First-principles data

At the DFT (PBE) level, a free-standing 2D crystal of PbSi4C4Sn in R3m, rhombohedral (1L) shows a density of states within about 0.2 eV of the Fermi energy of 0.164 states/eV per atom.
At the DFT (PBE) level, the (11-20) face of ordered Hf0.5Zr0.5C in R-3m, rhombohedral (6.6 Å thick layer) (remark: doubtful) shows a density of states within about 0.2 eV of the Fermi energy of 0.242 states/eV per atom.
At the DFT (PBE) level, WAlBi in I4mm shows a density of states within about 0.2 eV of the Fermi energy of 0.319 states/eV per atom, a mean magnitude of the group velocity on the Fermi surface of 4.047 10⁵ m/s, a polycrystalline shear modulus in the Voigt-Reuss-Hill approximation of 83.81 GPa, a polycrystalline Young's modulus (Hill) of 204.3 GPa, a stiffness matrix element C11 of 227.1 GPa and a stiffness matrix element C12 of 95.35 GPa.
According to DFT (r2SCAN), a (111)-cut slab of NbCd3 (t ≈ 12 Å, outermost Cd atoms replaced with Pb) has a density of states within about 0.2 eV of the Fermi energy of 0.553 states/eV per atom.
As measured, Co (cubic close-packed (fcc), nanocrystalline, Fm-3m) has an ordered moment of 1.8 μB (film, 21.6 nm, for Co, 300 K, SQUID magnetometry). At the DFT (PBE) level, fcc cobalt shows a density of states within about 0.2 eV of the Fermi energy of 1.190 states/eV per atom, a mean magnitude of the group velocity on the Fermi surface of 3.681 10⁵ m/s, a spin polarization near the Fermi level of -74.46 % and a largest atomic spin magnetic moment of 1.698 Bohr magnetons.
According to PW91, the (11-20) face of HfTi2 in P-6m2, hexagonal (11.6 Å thick layer) has a density of states within about 0.2 eV of the Fermi energy of 1.431 states/eV per atom.
According to DFT (PBEsol), the (110) face of TiVSi4 in F222, orthorhombic (4.0 Å thick layer) has a density of states within about 0.2 eV of the Fermi energy of 0.675 states/eV per atom.
At the DFT (r2SCAN) level, a (100) film of TaAl3 (about 8 Å thick, with In for the outermost Al) shows a density of states within about 0.2 eV of the Fermi energy of 0.597 states/eV per atom.